Calculated properties

According to PBEsol, zinc-blende SiC (-2% equibiaxial strain in (111)) has a cell volume per atom of 10.0 Å³ per atom. When unstrained SiC (F-43m) is measured, the volume is 10.35 Å³/atom (diffraction).
According to PBE, a 2D form of Ge1 Te1 (remark: without LO-TO splitting) has a highest Γ-point phonon frequency of 190 cm⁻¹.
At the GFN1-xTB (tight binding) level, trigonal C3 Ge3 Pb1 Si5 (P3m1, No. 156) shows an elastic constant C33 of 219.1 GPa and an elastic constant C44 of 31.29 GPa.
At the LDA level, tetragonal ordered Ca₀.₅Sr₀.₅ZrO₃ (P4/mmm, No. 123) shows an electron effective mass of 0.47 m0.
At the MACE-MPA-0 (machine-learned potential) level, trigonal C2 N1 Ta6 (P312, No. 149) (-0.75% equibiaxial strain in (0001)) shows a strain energy E_s of 2.103 meV atom⁻¹ and a ⟨σ_∥⟩ (tension positive) of -3.284 GPa.
At the HSE06@PBE level, orthorhombic F4 Ge1 Mg1 (Pmn2₁, No. 31) shows a theoretical minimum vertical band gap of 5.629 eV.
At the PBE level, cubic Ca3 N1 Sb1 (Pm3̄m, No. 221) ([110] axis strained uniaxially by +1%) shows a strain energy E_s of 0.838 meV atom⁻¹ and a uniaxial stress (tension positive) of 1.146 GPa.
At the PBE level, tetragonal C3 Si2 Ti1 (I4̄m2, No. 119) (-1% equibiaxial strain in (001)) shows a (001) out-of-plane strain of 0.798 %.
At the PBE+D3 level, a 2D form of ordered Sn₀.₅Ge₀.₅Te₂ shows an electron work function of 5.08 eV.
At the PBE level, B20 PtAl (P213) shows a cell volume per atom of 14.8 Å³ per atom.
At the PBEsol level, trigonal Cu1 Lu1 S2 (P3m1, No. 156) shows a density ρ of 6.691 g/cm³, an average nearest-neighbor distance ⟨d_NN⟩ of 2.362 Å, a unit cell dimension a of 3.803 Å, a lattice constant c of 5.997 Å and a ⟨d⟩ from the Lu site to its 6 NNs of 2.666 Å.
According to PBE, GaAlO3 (Cm) (+4.5% uniaxial strain along [100]) (remark: doubtful) has a direction-averaged hole mass m_h (harmonic mean) of 2.427 m0.
According to PBE0@PBE, α-CdSO4 (Pmn21) (-1.5% biaxial strain in the (001) plane) has a theoretical minimum vertical band gap of 6.017 eV.
According to PBEsol, monoclinic Ir1 Ni1 Pt2 Si4 (Pm, No. 6) (+1% biaxial (010) strain at constant perpendicular cell length) has a density of states N(E) averaged over approximately E_F ± 0.2 eV of 0.253 states/eV per atom, a strain energy E_s of 3.675 meV atom⁻¹ and a ⟨σ_∥⟩ (tension positive) of 4.401 GPa.
According to PBE+U, cubic Cu4 F7 Mn1 (F4̄3m, No. 216) has a highest spin magnetic moment among all atomic sites of 4.580 μB.
At the PBEsol level, rhombohedral Gd1 Na1 S1 Se1 (R3m, No. 160) (-1.5% equibiaxial strain in (0001)) shows a (0001) out-of-plane strain of 1.220 %.